BeHg2Te3 [Cmc21, no. 36] by Boltzmann equation in r2SCAN+rVV10 -> share of the lattice thermal conductivity that is tunnelling between modes at 300 K by the Boltzmann equation in r2SCAN 12.00 %, ratio of the best direction's lattice thermal conductivity to the worst's at 300 K by the Boltzmann equation in r2SCAN 1.23, lattice thermal conductivity in its worst direction at 300 K by the Boltzmann equation in r2SCAN 0.64 W/(m K), mean width of the phonons, as a share of their frequency, at 300 K by the Boltzmann equation in r2SCAN 4.60 %, mean lattice thermal conductivity in r2SCAN with dispersion forces at 300 K 0.70 W/(m K)
SrAs2O6 [P63/mcm, no. 193] by Boltzmann equation in r2SCAN+rVV10 -> share of the lattice thermal conductivity that is tunnelling between modes at 300 K by the Boltzmann equation in r2SCAN 2.48 %, ratio of the best direction's lattice thermal conductivity to the worst's at 300 K by the Boltzmann equation in r2SCAN 2.22, lattice thermal conductivity in its worst direction at 300 K by the Boltzmann equation in r2SCAN 8.64 W/(m K), mean width of the phonons, as a share of their frequency, in r2SCAN with dispersion forces at 300 K 0.9 %, mean lattice thermal conductivity in r2SCAN with dispersion forces at 300 K 15.69 W/(m K)
SnBeAg2Se4 [I-42m, no. 121] by Boltzmann equation in r2SCAN+rVV10 -> share of the lattice thermal conductivity that is tunnelling between modes at 300 K by the Boltzmann equation in r2SCAN 16.00 %, ratio of the best direction's lattice thermal conductivity to the worst's at 300 K by the Boltzmann equation in r2SCAN 1.63, lattice thermal conductivity in its worst direction at 300 K by the Boltzmann equation in r2SCAN 0.66 W/(m K), mean width of the phonons, as a share of their frequency, at 300 K by the Boltzmann equation in r2SCAN 5.90 %, mean lattice thermal conductivity at 300 K by the Boltzmann equation in r2SCAN 0.94 W/(m K), mean lattice thermal conductivity in r2SCAN with dispersion forces at 300 K in grains of 20 nm 0.624 W/(m K)
Zn2Na2Si2O7 [Ama2, no. 40] by Boltzmann equation in r2SCAN -> share of the lattice thermal conductivity that is tunnelling between modes at 300 K by the Boltzmann equation in r2SCAN 13.97 %, ratio of the lattice thermal conductivity in r2SCAN at 300 K in the best direction to that in the worst 1.37, lattice thermal conductivity in r2SCAN at 300 K in the worst direction 2.17 W/(m K), mean width of the phonons, as a share of their frequency, in r2SCAN at 300 K 2.9 %, mean lattice thermal conductivity at 300 K by the Boltzmann equation in r2SCAN 2.59 W/(m K)
α-germanium selenide [Pnma, no. 62] by Boltzmann equation in r2SCAN+rVV10 -> share of the lattice thermal conductivity that is tunnelling between modes at 300 K by the Boltzmann equation in r2SCAN 3.00 %, ratio of the lattice thermal conductivity in r2SCAN with dispersion forces at 300 K in the best direction to that in the worst 6.39, lattice thermal conductivity in its worst direction at 300 K by the Boltzmann equation in r2SCAN 1.40 W/(m K), mean width of the phonons, as a share of their frequency, in r2SCAN with dispersion forces at 300 K 1.0 %, mean lattice thermal conductivity at 300 K by the Boltzmann equation in r2SCAN 4.67 W/(m K) [experiment: thermal conductivity = 2.5 W/(m K) (300 K)]
lithium orthogermanate (Li4GeO4) [Cmcm, no. 63] by Boltzmann equation in r2SCAN -> share of the lattice thermal conductivity that is tunnelling between modes at 300 K by the Boltzmann equation in r2SCAN 6.00 %, ratio of the best direction's lattice thermal conductivity to the worst's at 300 K by the Boltzmann equation in r2SCAN 1.39, lattice thermal conductivity in its worst direction at 300 K by the Boltzmann equation in r2SCAN 8.90 W/(m K), mean width of the phonons, as a share of their frequency, at 300 K by the Boltzmann equation in r2SCAN 2.00 %, mean lattice thermal conductivity in r2SCAN at 300 K 10.39 W/(m K)
MgBaSbF [P4/nmm, no. 129] by Boltzmann equation in r2SCAN -> share of the lattice thermal conductivity that is tunnelling between modes at 300 K by the Boltzmann equation in r2SCAN 2.68 %, ratio of the best direction's lattice thermal conductivity to the worst's at 300 K by the Boltzmann equation in r2SCAN 1.73, lattice thermal conductivity in its worst direction at 300 K by the Boltzmann equation in r2SCAN 2.49 W/(m K), mean width of the phonons, as a share of their frequency, at 300 K by the Boltzmann equation in r2SCAN 1.92 %, mean lattice thermal conductivity in r2SCAN at 300 K 3.7 W/(m K)
Mg2ZnN2 [I4/mmm] by Boltzmann equation in r2SCAN -> share of the lattice thermal conductivity that is tunnelling between modes at 300 K by the Boltzmann equation in r2SCAN 1.37 %, ratio of the best direction's lattice thermal conductivity to the worst's at 300 K by the Boltzmann equation in r2SCAN 1.29, lattice thermal conductivity in its worst direction at 300 K by the Boltzmann equation in r2SCAN 16.31 W/(m K), mean width of the phonons, as a share of their frequency, at 300 K by the Boltzmann equation in r2SCAN 1.47 %, mean lattice thermal conductivity at 300 K by the Boltzmann equation in r2SCAN 17.87 W/(m K), mean lattice thermal conductivity in r2SCAN at 300 K in grains of 20 nm 6.92 W/(m K)
molybdenum(III) oxide (Mo2O3) [R-3c, no. 167] by Boltzmann equation in r2SCAN+rVV10 -> share of the lattice thermal conductivity that is tunnelling between modes at 300 K by the Boltzmann equation in r2SCAN 0.47 %, mean width of the phonons, as a share of their frequency, at 300 K by the Boltzmann equation in r2SCAN 0.45 %
InSb3Te6 [P21/m] by Boltzmann equation in r2SCAN+rVV10 -> share of the lattice thermal conductivity that is tunnelling between modes at 300 K by the Boltzmann equation in r2SCAN 32.16 %, ratio of the best direction's lattice thermal conductivity to the worst's at 300 K by the Boltzmann equation in r2SCAN 4.37, lattice thermal conductivity in its worst direction at 300 K by the Boltzmann equation in r2SCAN 0.23 W/(m K), mean width of the phonons, as a share of their frequency, at 300 K by the Boltzmann equation in r2SCAN 5.41 %, mean lattice thermal conductivity at 300 K by the Boltzmann equation in r2SCAN 0.56 W/(m K)
ZnPt3O6 [Cmmm] by Boltzmann equation in r2SCAN -> share of the lattice thermal conductivity that is tunnelling between modes at 300 K by the Boltzmann equation in r2SCAN 1.00 %, ratio of the best direction's lattice thermal conductivity to the worst's at 300 K by the Boltzmann equation in r2SCAN 1.67, lattice thermal conductivity in r2SCAN at 300 K in the worst direction 16.53 W/(m K), mean width of the phonons, as a share of their frequency, at 300 K by the Boltzmann equation in r2SCAN 1.20 %, mean lattice thermal conductivity at 300 K by the Boltzmann equation in r2SCAN 21.98 W/(m K)
Hg2CdZnS4 [I-42m] by Boltzmann equation in r2SCAN -> share of the lattice thermal conductivity that is tunnelling between modes at 300 K by the Boltzmann equation in r2SCAN 11.16 %, ratio of the best direction's lattice thermal conductivity to the worst's at 300 K by the Boltzmann equation in r2SCAN 1.90, lattice thermal conductivity in its worst direction at 300 K by the Boltzmann equation in r2SCAN 0.75 W/(m K), mean width of the phonons, as a share of their frequency, at 300 K by the Boltzmann equation in r2SCAN 3.75 %, mean lattice thermal conductivity in r2SCAN at 300 K 1.2 W/(m K)
CuAlTeSe [Cc] by Boltzmann equation in r2SCAN -> share of the lattice thermal conductivity that is tunnelling between modes at 300 K by the Boltzmann equation in r2SCAN 1.27 %, ratio of the best direction's lattice thermal conductivity to the worst's at 300 K by the Boltzmann equation in r2SCAN 1.17, lattice thermal conductivity in its worst direction at 300 K by the Boltzmann equation in r2SCAN 6.10 W/(m K), mean width of the phonons, as a share of their frequency, at 300 K by the Boltzmann equation in r2SCAN 1.55 %, mean lattice thermal conductivity in r2SCAN at 300 K 6.6 W/(m K)
Mg4Se3S [R3m] by Boltzmann equation in r2SCAN -> share of the lattice thermal conductivity that is tunnelling between modes at 300 K by the Boltzmann equation in r2SCAN 0.97 %, ratio of the best direction's lattice thermal conductivity to the worst's at 300 K by the Boltzmann equation in r2SCAN 1.48, lattice thermal conductivity in its worst direction at 300 K by the Boltzmann equation in r2SCAN 12.88 W/(m K), mean width of the phonons, as a share of their frequency, at 300 K by the Boltzmann equation in r2SCAN 0.71 %, mean lattice thermal conductivity at 300 K by the Boltzmann equation in r2SCAN 17.02 W/(m K), mean lattice thermal conductivity in r2SCAN at 300 K in grains of 20 nm 4.28 W/(m K)
Ag2MgGeTe4 [I-4] by Boltzmann equation in r2SCAN+rVV10 -> share of the lattice thermal conductivity that is tunnelling between modes at 300 K by the Boltzmann equation in r2SCAN 9.39 %, ratio of the best direction's lattice thermal conductivity to the worst's at 300 K by the Boltzmann equation in r2SCAN 1.10, lattice thermal conductivity in its worst direction at 300 K by the Boltzmann equation in r2SCAN 0.84 W/(m K), mean width of the phonons, as a share of their frequency, at 300 K by the Boltzmann equation in r2SCAN 4.21 %, mean lattice thermal conductivity at 300 K by the Boltzmann equation in r2SCAN 0.90 W/(m K)
eitelite Na2MgC2O6 by Boltzmann equation in r2SCAN -> share of the lattice thermal conductivity that is tunnelling between modes at 300 K by the Boltzmann equation in r2SCAN 16.07 %, ratio of the best direction's lattice thermal conductivity to the worst's at 300 K by the Boltzmann equation in r2SCAN 1.34, lattice thermal conductivity in r2SCAN at 300 K in the worst direction 2.62 W/(m K), mean width of the phonons, as a share of their frequency, at 300 K by the Boltzmann equation in r2SCAN 3.65 %, mean lattice thermal conductivity at 300 K by the Boltzmann equation in r2SCAN 3.22 W/(m K)
scheelite hafnium germanate by Boltzmann equation in r2SCAN -> share of the lattice thermal conductivity that is tunnelling between modes at 300 K by the Boltzmann equation in r2SCAN 3.00 %, ratio of the lattice thermal conductivity in r2SCAN at 300 K in the best direction to that in the worst 1.42, lattice thermal conductivity in r2SCAN at 300 K in the worst direction 9.71 W/(m K), mean width of the phonons, as a share of their frequency, in r2SCAN at 300 K 1.1 %, mean lattice thermal conductivity at 300 K by the Boltzmann equation in r2SCAN 12.45 W/(m K)
GaNd3O6 [Cmc21, no. 36] by Boltzmann equation in r2SCAN -> share of the lattice thermal conductivity that is tunnelling between modes at 300 K by the Boltzmann equation in r2SCAN 7.52 %, ratio of the best direction's lattice thermal conductivity to the worst's at 300 K by the Boltzmann equation in r2SCAN 1.52, lattice thermal conductivity in r2SCAN at 300 K in the worst direction 3.82 W/(m K), mean width of the phonons, as a share of their frequency, at 300 K by the Boltzmann equation in r2SCAN 2.11 %, mean lattice thermal conductivity at 300 K by the Boltzmann equation in r2SCAN 4.68 W/(m K)
CdCu2SiSe4 [Pmn21, no. 31] by Boltzmann equation in r2SCAN+rVV10 -> share of the lattice thermal conductivity that is tunnelling between modes at 300 K by the Boltzmann equation in r2SCAN 4.00 %, ratio of the best direction's lattice thermal conductivity to the worst's at 300 K by the Boltzmann equation in r2SCAN 1.46, lattice thermal conductivity in its worst direction at 300 K by the Boltzmann equation in r2SCAN 2.14 W/(m K), mean width of the phonons, as a share of their frequency, at 300 K by the Boltzmann equation in r2SCAN 3.10 %, mean lattice thermal conductivity at 300 K by the Boltzmann equation in r2SCAN 2.77 W/(m K)
CdI2-type tin diselenide by Boltzmann equation in r2SCAN+rVV10 -> share of the lattice thermal conductivity that is tunnelling between modes at 300 K by the Boltzmann equation in r2SCAN 1.00 %, ratio of the best direction's lattice thermal conductivity to the worst's at 300 K by the Boltzmann equation in r2SCAN 6.36, lattice thermal conductivity in its worst direction at 300 K by the Boltzmann equation in r2SCAN 1.53 W/(m K), mean width of the phonons, as a share of their frequency, at 300 K by the Boltzmann equation in r2SCAN 1.50 %, mean lattice thermal conductivity at 300 K by the Boltzmann equation in r2SCAN 7.00 W/(m K) [experiment: thermal conductivity = 6.9 W/(m K) (single crystal, in the basal plane, 300 K, laser flash)]
ZnCu2SiSe3S [Cm, no. 8] by Boltzmann equation in r2SCAN -> share of the lattice thermal conductivity that is tunnelling between modes at 300 K by the Boltzmann equation in r2SCAN 1.89 %, ratio of the best direction's lattice thermal conductivity to the worst's at 300 K by the Boltzmann equation in r2SCAN 1.08, lattice thermal conductivity in its worst direction at 300 K by the Boltzmann equation in r2SCAN 5.19 W/(m K), mean width of the phonons, as a share of their frequency, at 300 K by the Boltzmann equation in r2SCAN 2.39 %, mean lattice thermal conductivity in r2SCAN at 300 K 5.39 W/(m K)
gallium(III) telluride (Ga2Te3) [Cc, no. 9] by Boltzmann equation in r2SCAN -> share of the lattice thermal conductivity that is tunnelling between modes at 300 K by the Boltzmann equation in r2SCAN 2.00 %, ratio of the best direction's lattice thermal conductivity to the worst's at 300 K by the Boltzmann equation in r2SCAN 1.44, lattice thermal conductivity in its worst direction at 300 K by the Boltzmann equation in r2SCAN 2.67 W/(m K), mean width of the phonons, as a share of their frequency, at 300 K by the Boltzmann equation in r2SCAN 1.10 %, mean lattice thermal conductivity at 300 K by the Boltzmann equation in r2SCAN 3.26 W/(m K), mean lattice thermal conductivity in r2SCAN at 300 K in grains of 20 nm 1 W/(m K) [experiment: Ga2Te3 (sphalerite, F-43m): thermal conductivity = 1.4 W/(m K) (approximate)]
BeGeSbP [Cc] by Boltzmann equation in r2SCAN -> share of the lattice thermal conductivity that is tunnelling between modes at 300 K by the Boltzmann equation in r2SCAN 0.08 %, ratio of the best direction's lattice thermal conductivity to the worst's at 300 K by the Boltzmann equation in r2SCAN 1.11, lattice thermal conductivity in its worst direction at 300 K by the Boltzmann equation in r2SCAN 30.48 W/(m K), mean width of the phonons, as a share of their frequency, at 300 K by the Boltzmann equation in r2SCAN 0.38 %, mean lattice thermal conductivity at 300 K by the Boltzmann equation in r2SCAN 31.68 W/(m K), mean lattice thermal conductivity in r2SCAN at 300 K in grains of 20 nm 3.58 W/(m K)
X2 phase YSO by Boltzmann equation in r2SCAN -> share of the lattice thermal conductivity that is tunnelling between modes at 300 K by the Boltzmann equation in r2SCAN 12.74 %, ratio of the best direction's lattice thermal conductivity to the worst's at 300 K by the Boltzmann equation in r2SCAN 1.10, lattice thermal conductivity in its worst direction at 300 K by the Boltzmann equation in r2SCAN 3.59 W/(m K), mean width of the phonons, as a share of their frequency, at 300 K by the Boltzmann equation in r2SCAN 1.77 %, mean lattice thermal conductivity in r2SCAN at 300 K 3.7 W/(m K) [experiment: thermal conductivity = 4.4 W/(m K) (monoclinic C2/c, single crystal, 303 K, undoped)]